PW91 run on In in I4/mmm, +1.5% shear strain between [001] and [100] (remark: doubtful: the k-mesh, or the interpolation on it, may be too coarse) finished: free-carrier plasma energy averaged over all directions = 10.12 eV, ρ × λ (directional average) = 7.331 10⁻¹⁶ Ω m²; vs experimental value: unstrained In (I4/mmm): plasma energy = 10.9 eV (unrestricted Drude plus two-Lorentz fit)
r2SCAN run on rhombohedral Sb in R-3m, rhombohedral finished: free-carrier plasma energy averaged over all directions = 2.432 eV, basal-plane Drude plasma energy ħω_p = 2.748 eV, Drude plasma frequency for light polarized along c = 1.624 eV, ρ × λ (directional average) = 76.15 10⁻¹⁶ Ω m², basal-plane ρλ = 60.93 10⁻¹⁶ Ω m², (ρλ)_c = 152.2 10⁻¹⁶ Ω m²